Task: estimate the PBEsol result for ZrVTi2Si4 in Pmmm.
Answer: D_calc 4.954 g/cc, mean nearest-neighbor separation 2.602 Å, lattice parameter a 3.592 Å, b lattice parameter 4.290 Å, c 7.620 Å and mean bond length between the V site and its 12 nearest neighbours 2.781 Å

Task: estimate the PBEsol result for Sc2InGaAl2N6 in P1.
Answer: D_calc 5.566 g/cc, mean nearest-neighbor separation 2.080 Å, lattice parameter a 5.319 Å, b lattice parameter 6.859 Å and c 6.867 Å

Task: estimate the PBE result for CsCl-type CsAu in Pm-3m.
Answer: D_calc 6.546 g/cc, mean nearest-neighbor separation 3.788 Å, lattice parameter a 4.374 Å and mean bond length between the Cs site and its 8 nearest neighbours 3.788 Å
In the lab, it shows a density of 7.065 g/cm³ (CsCl type) and a = 4.263 Å (X-ray diffraction).

Task: estimate the PBEsol result for double perovskite Ba2NiMoO6.
Answer: D_calc 6.831 g/cc, mean nearest-neighbor separation 2.121 Å, lattice parameter a 7.994 Å and mean bond length between the Ba site and its 12 nearest neighbours 2.827 Å
Measurements on it find a = 8.049 Å (diffraction).

Q: What does PBEsol give for Pt2Si in Pnma?
A: The D_calc is 16.01 g/cc, the mean nearest-neighbor separation is 2.361 Å, the lattice parameter a is 6.433 Å, the b lattice parameter is 3.645 Å, the c is 7.402 Å and the mean bond length between the Pt site and its 13 nearest neighbours is 2.842 Å.
In the lab, Pt2Si (I4/mmm) shows a density of 16.268 g/cm³ (X-ray).

Task: estimate the PBE result for PdNi in Pm-3m.
Answer: D_calc 10.31 g/cc, mean nearest-neighbor separation 2.585 Å, lattice parameter a 2.984 Å and smallest separation between any palladium atom and another atom 2.585 Å

Q: What does PBEsol give for CaZn3O4 in P3m1?
A: The D_calc is 4.762 g/cc, the mean nearest-neighbor separation is 1.993 Å, the lattice parameter a is 3.351 Å, the c is 10.76 Å and the mean bond length between the Ca site and its 4 nearest neighbours is 2.162 Å.

Q: What does LDA give for S in Pm-3m?
A: The D_calc is 3.278 g/cc, the mean nearest-neighbor separation is 2.532 Å, the lattice parameter a is 2.532 Å and the mean bond length between the S site and its 6 nearest neighbours is 2.532 Å.
When S (rhombic α, Fddd) is measured, the density is 2.07 g/cm³ (293 K).

Task: estimate the PBEsol result for AlTaO4 in P-4m2.
Answer: D_calc 7.699 g/cc, mean nearest-neighbor separation 1.913 Å, lattice parameter a 3.388 Å, c 5.109 Å and mean bond length between the Al site and its 4 nearest neighbours 1.914 Å
Experiment gives AlTaO4 (alumotantite, Pbcn) a density of 7.47 g/cm³.

Q: What does PBEsol give for HfCrTiN3 in Imm2?
A: The D_calc is 9.029 g/cc, the mean nearest-neighbor separation is 2.090 Å, the lattice parameter a is 3.038 Å, the b lattice parameter is 4.314 Å, the c is 8.991 Å and the mean bond length between the Cr site and its 6 nearest neighbours is 2.121 Å.

Q: What does PBEsol give for Li2F3 in R-3c?
A: The D_calc is 2.500 g/cc, the mean nearest-neighbor separation is 1.935 Å, the lattice parameter a is 4.721 Å, the c is 14.63 Å and the mean bond length between the Li site and its 6 nearest neighbours is 1.980 Å.

Task: estimate the r2SCAN result for BaPbTi2O6 in Cm.
Answer: D_calc 6.971 g/cc, mean nearest-neighbor separation 2.033 Å, lattice parameter a 5.726 Å, b lattice parameter 5.662 Å, c 7.879 Å and cell angle beta (conventional cell) 90.00 deg

Task: estimate the PBE result for LaAgOS in P3m1.
Answer: D_calc 5.474 g/cc, mean nearest-neighbor separation 2.423 Å, lattice parameter a 4.196 Å, c 5.865 Å and mean bond length between the S site and its 3 nearest neighbours 2.423 Å
Measurements on LaAgOS (P4/nmm) find a density of 6.3 g/cm³ (directly measured, not from X-ray cell, measured density).

Task: estimate the PBEsol result for PbCl2 in Fm-3m (+1.5% uniaxial strain along [110]).
Answer: D_calc 5.543 g/cc, mean nearest-neighbor separation 2.987 Å, d_min(Pb–first shell) 2.987 Å, largest Pb–ligand distance in the first coordination shell 3.017 Å and mean lateral strain ε_lat -0.575 %
Experimentally, unstrained PbCl2 (Pnma) has a density of 5.85 g/cm³ (specific gravity).

Task: estimate the PBE result for PtNiAl in P3m1.
Answer: D_calc 11.29 g/cc, mean nearest-neighbor separation 2.493 Å, lattice parameter a 2.809 Å, c 6.043 Å and mean bond length between the Ni site and its 12 nearest neighbours 2.694 Å

Task: estimate the PBE result for CaSbBr in Fmmm.
Answer: D_calc 4.465 g/cc, mean nearest-neighbor separation 2.939 Å, lattice parameter a 6.947 Å, b lattice parameter 8.993 Å, c 11.51 Å and mean bond length between the Ca site and its 4 nearest neighbours 2.976 Å